crystal, space group, system, functional, volume [Å³/atom], experimental value
Ag4CsKRb2S4, "C2/m, No. 12", biaxially strained by +2% in the (100) plane, hybrid DFT (HSE06), 28.5, -
TaNbAs4, Cm, +3% uniaxial strain along [001], DFT-PBEsol, 18.0, -
Al2As4Ga3Sb, "Imm2, No. 44", -, hybrid DFT (HSE06), 24.1, -
Ir5Ru, "Cmmm, No. 65", biaxially strained by +3% in the (001) plane, DFT-PBEsol, 14.4, -
As5Ga4In2P, "Pmm2, No. 25", -1.2% [001] uniaxial strain, DFT-PBEsol, 23.8, -
Al2Ga4PSb5, "P3m1, No. 156", -, DFT (LDA), 26.5, -
As5B2Ga2In, "R3m, No. 160", -, HSE12s, 20.0, -
Cu3S4Sb, "P-43m, No. 215", -1.2% [111] uniaxial strain, DFT (r2SCAN), 19.3, unstrained Cu3S4Sb (I-42m): volume 19.49 Å³/atom (diffraction)
GeS2, "I-42d, No. 122", -, DFT-PBEsol, 23.4, volume 22.88 Å³/atom (diffraction)
AuCNS, Pnnm, -, DFT-PBEsol, 19.0, -
O2Sc6Se3Te, "C2/m, No. 12", -, DFT (r2SCAN), 18.1, -
Sn2SSe, I41/amd, -, hybrid DFT (HSE06), 25.8, -